DFT results

O$_6$RuSnSr$_2$ (I4/m) (-0.8% uniaxial strain parallel to [001]) was studied in PBE, where its lattice constant a equals 5.691 Å, its lattice constant c equals 8.130 Å, its density equals 6.194 g/cm³, its mean distance to the nearest neighbour equals 2.129 Å, its shortest distance from Ru to its first shell of neighbours equals 1.969 Å and its longest distance from Ru to its first shell of neighbours equals 2.043 Å. Ga2Al2GeO8 (Cm) was studied in SevenNet-l3i5 (machine-learned potential), where its formation energy equals -2.25 eV per atom. Ge$_4$SSe$_2$Te (Pm) (uniaxially strained by +4.5% along [001], zero transverse strain) was studied in LDA, where its mean electron effective mass equals 0.26 electron masses. Within PBE+U, NiO$_7$Rb$_4$Si$_2$ (P$\bar{1}$) is found to have a volume of 19.4 Å³ per atom. S$_6$TaTe$_2$W$_3$ (P3m1) (-0.75% uniaxial strain parallel to [1$\bar{1}$00]) was studied in r2SCAN, where its density of states within about 0.4 eV of the Fermi level equals 0.213 states/eV per atom. Se$_8$SiSn$_3$ (P$\bar{3}$m1) (-2.25% biaxial strain in (0001), no Poisson relaxation) was studied in GLLB-SC, where its calculated band gap equals 0.70 eV. Within PBEsol, NiCrO4 (Cmcm) is found to have a volume of 11.1 Å³ per atom. Experiment gives NiCrO4 (Cmcm) a volume of 11.57 Å³/atom (diffraction). Ge$_2$Si$_2$Ti$_3$V (Pm) was studied in LAK, where its density of states within about 0.2 eV of the Fermi level equals 0.474 states/eV per atom. Within rev-vdW-DF2, Bi$_2$Ge$_2$Te$_5$ (R3m) (-1% uniaxial strain parallel to [1$\bar{1}$00]) is found to have a volume of 31.7 Å³ per atom. wurtzite MgTe (P6$_3$mc) (+1.2% isotropic strain within the (0001) plane) was studied in PBEsol (remark: without LO-TO splitting), where its highest zone-center phonon frequency equals 254 cm⁻¹. MoS$_4$Se$_4$W$_3$ (Pm) (+0.75% uniaxial strain parallel to [010]) was studied in HSE06@PBE, where its calculated band gap equals 1.19 eV. Within PBE, GeSi$_2$Sn (P3m1) (at p = 1 GPa) is found to have a lowest optical phonon at the zone centre (negative if imaginary) of 54.95 cm⁻¹. Within PBE, SrPt2 (Fd-3m) (on the lattice of BaPt2) is found to have a calculated band gap of 0.00 eV. In the lab, unstrained SrPt2 (C15, Fd-3m) shows a band gap of 0 eV (a metal, no gap). B$_6$Eu$_4$Fe$_3$ (R$\bar{3}$m) was studied in PBE+U, where its calculated gap between filled and empty bands at the mesh's k-points, which can be wider than the band gap (0 if under 0.1 eV) equals 0.00 eV. Within PBE, Ge$_6$HfMn$_6$ (P6/mmm) is found to have a lattice constant a of 5.112 Å and a lattice constant c of 8.125 Å. BiSbSe2Te (R3m) was studied in LDA, where its lowest optical phonon at the zone centre (negative if imaginary) equals 54.64 cm⁻¹.